{"compound": "ordered Sr₀.₅Ca₀.₅AuGa", "space_group": "P3̄m1", "system": "-1.5% uniaxial strain along [1-100]", "method": "SevenNet-0 (machine-learned potential)", "lowest ω_opt(Γ) (< 0 if imaginary) [cm⁻¹]": 41.42}
{"compound": "hexagonal molybdenum phosphide", "system": "+1.6% uniaxial strain along [1-100]", "method": "r2SCAN", "lowest ω_opt(Γ) (< 0 if imaginary) [cm⁻¹]": 391.8}
{"compound": "Ba₂CaZn₃O₃S₃", "space_group": "R3", "system": "-4.5% biaxial strain in the (0001) plane", "method": "PBEsol", "lowest ω_opt(Γ) (< 0 if imaginary) [cm⁻¹]": 58.34, "one-third of the trace of the high-frequency dielectric tensor": 5.178, "long-wavelength index of refraction (isotropic average)": 2.276, "birefringence (ne − no)": -0.182}
{"compound": "CsRbSn2O3", "space_group": "R-3m", "system": "-2.4% biaxial strain in the (10-10) plane", "method": "HISS", "lowest ω_opt(Γ) (< 0 if imaginary) [cm⁻¹]": 53.18}
{"compound": "zircon-type bismuth vanadate", "method": "r2SCAN", "lowest ω_opt(Γ) (< 0 if imaginary) [cm⁻¹]": 64.87, "directionally averaged lattice thermal conductivity κL at 300 K [W m⁻¹ K⁻¹]": 1.903, "lattice thermal conductivity κ⊥ (normal to c) at 300 K [W m⁻¹ K⁻¹]": 1.602, "κL,c(300 K) [W m⁻¹ K⁻¹]": 2.505, "orientation-averaged phonon thermal conductivity at 300 K for isotopically pure material [W m⁻¹ K⁻¹]": 1.904, "experimental value": "BiVO4 (C2/c): thermal conductivity 1.74 W/(m K) (polycrystal, 96% dense, 295 K, laser flash diffusivity with DSC heat capacity)"}
{"compound": "Mg₂WCu₃", "space_group": "P4/mmm", "method": "MACE-MPA-0 (machine-learned potential)", "lowest ω_opt(Γ) (< 0 if imaginary) [cm⁻¹]": 77.40}
{"compound": "LaPd₂Al", "space_group": "Pmmn", "method": "PET-OMat-S (machine-learned potential)", "lowest ω_opt(Γ) (< 0 if imaginary) [cm⁻¹]": 67.21}
{"compound": "K₅H₄F", "space_group": "R3̄m", "system": "+3.6% shear strain between [0001] and [11-20]", "method": "r2SCAN", "lowest ω_opt(Γ) (< 0 if imaginary) [cm⁻¹]": 49.10}
{"compound": "Y₂H₂SeS₃", "space_group": "Pm", "system": "+1.5% uniaxial strain along [010], other dimensions held", "method": "PET-OMat-S+D3(BJ) (machine-learned potential)", "lowest ω_opt(Γ) (< 0 if imaginary) [cm⁻¹]": 63.82}
{"compound": "Ga₂AlN₂As", "space_group": "P3m1", "system": "on the lattice of Ga2AlN2P", "method": "MACE-MPA-0 (machine-learned potential)", "lowest ω_opt(Γ) (< 0 if imaginary) [cm⁻¹]": 67.05}
{"compound": "Ir₃Zn", "space_group": "Cmmm", "method": "HSE06", "lowest ω_opt(Γ) (< 0 if imaginary) [cm⁻¹]": 43.10}
{"compound": "YAgSSe", "space_group": "Cmm2", "method": "r2SCAN+D3(BJ)-ATM", "lowest ω_opt(Γ) (< 0 if imaginary) [cm⁻¹]": 34.58, "one-third of the trace of the high-frequency dielectric tensor": 7.529, "long-wavelength index of refraction (isotropic average)": 2.744}
{"compound": "RbLiCdO₂", "space_group": "C2/m", "system": "+1% biaxial strain in the (001) plane", "method": "PBEsol", "lowest ω_opt(Γ) (< 0 if imaginary) [cm⁻¹]": 50.07, "one-third of the trace of the high-frequency dielectric tensor": 3.952, "long-wavelength index of refraction (isotropic average)": 1.988}
{"compound": "LiTiRuSb", "space_group": "F4̄3m", "method": "PBEsol", "lowest ω_opt(Γ) (< 0 if imaginary) [cm⁻¹]": 198.1, "one-third of the trace of the high-frequency dielectric tensor": 20.65, "long-wavelength index of refraction (isotropic average)": 4.545, "birefringence (ne − no)": 0.000}
{"compound": "Ta₃Cr", "space_group": "P4/mmm", "system": "+2% biaxial strain in the (100) plane, other dimensions held", "method": "PET-OMat-S (machine-learned potential)", "lowest ω_opt(Γ) (< 0 if imaginary) [cm⁻¹]": 84.75}
{"compound": "CsVOBrCl₃", "space_group": "P1", "system": "+2% biaxial strain in the (100) plane, other dimensions held", "method": "PBEsol", "lowest ω_opt(Γ) (< 0 if imaginary) [cm⁻¹]": 33.55}
{"compound": "lanthanum vanadate", "space_group": "I4₁/a", "method": "PBEsol", "lowest ω_opt(Γ) (< 0 if imaginary) [cm⁻¹]": 104.1, "directionally averaged lattice thermal conductivity κL at 300 K [W m⁻¹ K⁻¹]": 4.685, "lattice thermal conductivity κ⊥ (normal to c) at 300 K [W m⁻¹ K⁻¹]": 5.037, "κL,c(300 K) [W m⁻¹ K⁻¹]": 3.981, "orientation-averaged phonon thermal conductivity at 300 K for isotopically pure material [W m⁻¹ K⁻¹]": 4.688}
{"compound": "CuSbS", "space_group": "C2/m", "system": "at 3 GPa", "method": "PBEsol", "lowest ω_opt(Γ) (< 0 if imaginary) [cm⁻¹]": 39.36}
{"compound": "Ba₃Zr₂PbO₉", "space_group": "P3̄m1", "system": "-2.25% biaxial strain in the (0001) plane, other dimensions held", "method": "r2SCAN", "lowest ω_opt(Γ) (< 0 if imaginary) [cm⁻¹]": 66.96, "one-third of the trace of the high-frequency dielectric tensor": 4.578, "long-wavelength index of refraction (isotropic average)": 2.140, "birefringence (ne − no)": 0.013}
{"compound": "Ag2ScF5", "space_group": "Immm", "method": "PBEsol", "lowest ω_opt(Γ) (< 0 if imaginary) [cm⁻¹]": 50.44, "one-third of the trace of the high-frequency dielectric tensor": 3.144, "long-wavelength index of refraction (isotropic average)": 1.773}
{"compound": "Rb6H4IBr", "space_group": "C2/m", "system": "on the lattice of Cs6H4IBr", "method": "r2SCAN", "lowest ω_opt(Γ) (< 0 if imaginary) [cm⁻¹]": 24.89, "one-third of the trace of the high-frequency dielectric tensor": 2.484, "long-wavelength index of refraction (isotropic average)": 1.576}
{"compound": "CsInZrF₆", "space_group": "C2", "method": "r2SCAN", "remark": "doubtful: it relaxed to a cell whose proportions differ from the given one's by over 8%", "lowest ω_opt(Γ) (< 0 if imaginary) [cm⁻¹]": -41.52, "one-third of the trace of the high-frequency dielectric tensor": 2.275, "long-wavelength index of refraction (isotropic average)": 1.508}
{"compound": "ordered Ba₃Mg₀.₅Zn₀.₅S₄", "space_group": "R32", "method": "r2SCAN", "lowest ω_opt(Γ) (< 0 if imaginary) [cm⁻¹]": 58.06}
{"compound": "Ba₅Au₂O₈", "space_group": "I4/mmm", "method": "PBEsol", "lowest ω_opt(Γ) (< 0 if imaginary) [cm⁻¹]": 60.12}